DFT results

When Sr2CaO3 (P-3m1) (-1% biaxial strain in the (0001) plane) is calculated with PET-OMat-S (machine-learned potential), the volume per atom is 16.2 Å³ per atom.
When HgMg3Te4 (P-43m) (pressure: 2 GPa) is calculated with HSE06, the volume per atom is 32.5 Å³ per atom.
We ran r2SCAN on Li3AuPt2 (P4/mmm) (pressure: 3 GPa) and found that its volume per atom is 13.5 Å³ per atom.
We ran r2SCAN on PbSnSSe (R3m) (+1.6% biaxial strain in the (0001) plane) and found that its volume per atom is 27.4 Å³ per atom.
We ran SG4 on In4SnO8 (C2/m) and found that its volume per atom is 14.0 Å³ per atom.
We ran r2SCAN on VTl2F6 (Fm-3m) (-0.8% uniaxial deformation along [111]) and found that its volume per atom is 17.1 Å³ per atom.
We ran SCAN on L21 InAu2Y and found that its volume per atom is 20.6 Å³ per atom. In experiments on InAu2Y (Fm-3m), the volume is 20.47 Å³/atom (diffraction).
When SnGe (P63mc) (-0.5% uniaxial deformation along [0001]) is calculated with SCAN, the volume per atom is 28.7 Å³ per atom.